First-principles data

## WBaO₃F₂ (Pbcm)
r²SCAN results
bulk elastic modulus: 34 GPa

## Ga₂Y₃Ge₂ (Immm)
r²SCAN results
bulk elastic modulus: 84 GPa

## Sn₃Pb₂Ag₃P₆ (I4̄3m)
r²SCAN results
bulk elastic modulus: 58 GPa

## Ti₆Si₂P (P6̄2m)
r²SCAN results
bulk elastic modulus: 155 GPa

## Ga₆CdAs₄Se₄ (F4̄3m)
r2SCAN+rVV10 results
bulk elastic modulus: 59 GPa

## Fe3Ni (Fm-3m)
r²SCAN results
bulk elastic modulus: 187 GPa

## WBeN₂ (P6₃mc)
r2SCAN+rVV10 results
bulk elastic modulus: 311 GPa

## Sn₂CuPtRhZr₂ (R3m)
r2SCAN+rVV10 results
bulk elastic modulus: 156 GPa

## HfTe (R-3m)
r2SCAN+rVV10 results
bulk elastic modulus: 39 GPa

## quaternary Heusler AlCoMnV (F4̄3m)
r²SCAN results
bulk elastic modulus: 229 GPa

## Ti₄Li₃O₈ (Pmm2)
r²SCAN results
bulk elastic modulus: 169 GPa

## Pt₅Ca (P6/mmm)
r²SCAN results
bulk elastic modulus: 186 GPa

## NiMn₂Ti₃Sb₃ (Imm2)
r²SCAN results
bulk elastic modulus: 92 GPa

## Co₂NiCaO₆ (P6₃/m)
r²SCAN results
bulk elastic modulus: 132 GPa

## Lu2O3 (R-3c)
r²SCAN results
bulk elastic modulus: 165 GPa
experiment: Lu2O3 (Ia-3): bulk modulus 139 GPa (293 K)

## NbO₂ (I4/mmm)
r2SCAN+rVV10 results
bulk elastic modulus: 184 GPa
experiment: NbO2 (distorted rutile (alpha), I41/a): bulk modulus 236 GPa (single crystal, ultrasonic measurements)

## Ru₄NdLa₄As₂P₂O₆ (I4mm)
r²SCAN results
bulk elastic modulus: 89 GPa

## K2(NO3)(N3) (Pmc21)
r2SCAN+rVV10 results
bulk elastic modulus: 28 GPa

## rutile-type ZrO₂ (P4₂/mnm)
r2SCAN+rVV10 results
bulk elastic modulus: 217 GPa
experiment: ZrO2 (ZrO2 type, 7-coordinated, P21/c): bulk modulus 210 GPa

## Be₂NiCo (Pmc2₁)
r²SCAN results
bulk elastic modulus: 178 GPa

## NbCrO₄ (C2/m)
r2SCAN+U results
bulk elastic modulus: 179 GPa
experiment: NbCrO4 (alloy, P42/mnm): bulk modulus 180 GPa

## W₃Li₄O₈ (R3m)
GGA-PBEsol results
bulk elastic modulus: 140 GPa

## PtCo₇ (Fm3̄m)
r²SCAN results
bulk elastic modulus: 209 GPa

## Bi₂Sb₂Te₃ (R3̄m)
r2SCAN+D4 results
bulk elastic modulus: 33 GPa

## Be₅Cu₅Pd₂ (P4/nmm)
GGA-PBEsol results
bulk elastic modulus: 168 GPa

## TaV2O6 (P1)
r2SCAN+U results
bulk elastic modulus: 157 GPa

## Tb₈P₂S₇ (P3̄1m)
r²SCAN results
bulk elastic modulus: 83 GPa

## FeCoSi2 (P21)
r²SCAN results
bulk elastic modulus: 234 GPa

## PdNa₂H₂ (I4/mmm)
r²SCAN results
bulk elastic modulus: 30 GPa

## ThLa₃Si₈ (P6/mmm)
r²SCAN results
bulk elastic modulus: 90 GPa

## IrTe3 (P21/c)
r2SCAN+rVV10 results
bulk elastic modulus: 74 GPa

## PbMnTaO5 (Pbam)
r²SCAN results
bulk elastic modulus: 112 GPa